Computed values

MgHf<sub>4</sub>Al<sub>4</sub>C<sub>7</sub> (space group P-3m1) by r²SCAN => net spin moment 0.0 μ_B/atom
Na<sub>2</sub>SbAsSe<sub>4</sub> (space group C2) by r2SCAN+rVV10 => ΔH<sub>f</sub> -0.7 eV/atom
Ag<sub>2</sub>Ga<sub>2</sub>TeS<sub>3</sub> (space group C2) by AMSET without the carriers' screening of phonons (r2SCAN's bands fitted to HSE06's, with spin-orbit coupling) => hole mobility at 600 K (AMSET) 6 cm²/(V s), p-type PF_max (AMSET, 600 K) 4.6 μW/(cm K²), Seebeck coefficient calculated with AMSET at 600 K and a hole concentration of 10¹⁹ cm⁻³ 439 μV/K, dimensionless figure of merit at 600 K, optimized over hole concentration, for an assumed phonon thermal conductivity 0.23, second-best-axis μ<sub>p</sub> at 600 K computed with AMSET 5 cm²/(V s), 1/τ<sub>POP</sub> (holes, pure crystal, 600 K) 196.3 per ps
Fe<sub>9</sub>Sn (space group P4/m) by r²SCAN => shear modulus μ 62 GPa, Young modulus 164 GPa
CrFeAl<sub>4</sub> (space group P1) by r²SCAN => ΔH<sub>f</sub> -0.1 eV/atom
SrSiO3 (space group P-1) by r²SCAN => compression modulus 74 GPa; vs observed: SrSiO3 (Pm-3m): bulk modulus = 211 GPa (diamond-anvil cell P-V data)
MnSiP<sub>5</sub> (space group C2/m) by r²SCAN (remark: without LO-TO splitting) => highest phonon wavenumber at q = 0 (without LO–TO splitting) 535 cm-1
NiNbSbO<sub>6</sub> (space group P4<sub>2</sub>nm) by r2SCAN+U => ΔH<sub>f</sub> -2.1 eV/atom